DFT results

## CdPbSn2S3Se (Pm)
PET-OMAD-S (machine-learned potential) results
volume: 23.9 Å³/atom

## lithium selenide (LiSe) (Immm)
PET-MAD-S 1.6 (machine-learned potential) results
volume: 20.2 Å³/atom

## HfPt4 intermetallic (I4/m)
r2SCAN meta-GGA results
volume: 16.1 Å³/atom

## barium zirconium lead oxide (Ba2ZrPbO6) (Fm-3m)
MS0 results
volume: 15.4 Å³/atom

## moly disilicide (Cmcm)
HSE06 hybrid DFT results
volume: 13.4 Å³/atom
experiment: MoSi2 (I4/mmm): volume 13.42 Å³/atom (diffraction)

## Ti2Rh2Co3Ni intermetallic (Fmmm), +2.4% axial strain in the [001] direction
r2SCAN meta-GGA results
volume: 12.3 Å³/atom

## Sn2Ge9C (P3m1)
HSE06 hybrid DFT results
volume: 23.0 Å³/atom

## Ru2Pt intermetallic (R32)
HSE06 hybrid DFT results
volume: 13.8 Å³/atom

## BeCdGe2P4 (I-4)
PET-OMAD-S (machine-learned potential) results
volume: 19.6 Å³/atom

## Lu2Si2S7 (C2/m)
DFT (PBEsol) results
volume: 23.0 Å³/atom

## hafnium digermanide (Fddd)
DFT (PBEsol) results
volume: 17.2 Å³/atom
experiment: HfGe2 (Cmcm): volume 18.03 Å³/atom (diffraction)

## lead(II) zirconate (Cm)
DFT (PBEsol) results
volume: 14.3 Å³/atom
experiment: PbZrO3 (Pbam): volume 14.25 Å³/atom (300 K, diffraction)

## rubidium lithium yttrium chloride (RbLi2YCl6) (R-3), at a pressure of 4 GPa
MACE-MPA-0+D3(BJ) (machine-learned potential) results
volume: 24.2 Å³/atom

## Li2NaInCl6 (R3), -2.4% biaxial strain in the (10-10) plane
CAM-B3LYP results
volume: 21.8 Å³/atom

## Co2RhAl3 (P4/mmm)
r2SCAN meta-GGA results
volume: 12.0 Å³/atom

## Ni2Au intermetallic (I4/mmm)
r2SCAN meta-GGA results
volume: 12.9 Å³/atom

## Ca2ZnH3O3F3 (Cm)
r2SCAN meta-GGA results
volume: 12.4 Å³/atom

## Zn3In intermetallic (R-3m)
GAM results
remark: doubtful: it relaxed to a cell whose proportions differ from the given one's by over 8%
volume: 18.9 Å³/atom

## Ca2Mg3Pd intermetallic (R-3m)
r2SCAN meta-GGA results
volume: 24.6 Å³/atom

## fluorite-type tin(IV) oxide (Fm-3m)
r2SCAN meta-GGA results
volume: 10.8 Å³/atom
experiment: SnO2 (P42/mnm): volume 11.92 Å³/atom (diffraction)

## sodium indium selenide (NaInSe2) (C2)
r2SCAN meta-GGA results
volume: 26.5 Å³/atom
experiment: NaInSe2 (R-3m): volume 23.79 Å³/atom (diffraction)

## SiH3Br (Cmc21), at 3 GPa
rVV10 results
volume: 14.1 Å³/atom

## Mg2Cd2S3Te (R3m)
AM05 results
volume: 26.8 Å³/atom

## CaAu2Ag2 (I4/mmm)
optB88-vdW results
volume: 22.0 Å³/atom

## MgZnO2 (P-4m2), -2% uniaxial strain along [001]
r2SCAN meta-GGA results
volume: 11.8 Å³/atom

## barium lanthanum ruthenium oxide (Ba2LaRuO6) (P-1), at a pressure of 8 GPa
r2SCAN+D3(BJ)-ATM results
remark: not the ground state
volume: 14.8 Å³/atom
experiment: Ba2LaRuO6 (P-1) at ambient pressure: volume 15.59 Å³/atom (diffraction)

## barium zirconium titanium oxide (Ba2ZrTiO6) (Fm-3m), -1.5% axial strain in the [111] direction
rigid-ion Morse (force field) results
volume: 13.6 Å³/atom

## Na2AlInH8 (Amm2)
PET-OMat-S (machine-learned potential) results
volume: 14.5 Å³/atom

## B2 IrAl, +2.25% (110) biaxial strain
r2SCAN meta-GGA results
volume: 13.8 Å³/atom

## nickel silver nitride (Ni3AgN) (Pm-3m), +3% (001) biaxial strain
DFT-LDA results
volume: 10.8 Å³/atom

## Sr2SeS2 (C2/m)
DFT-LDA results
volume: 25.6 Å³/atom

## A15 Nb3Ga (Pm-3n)
AM05 results
volume: 16.9 Å³/atom
experiment: volume 17.21 Å³/atom (diffraction)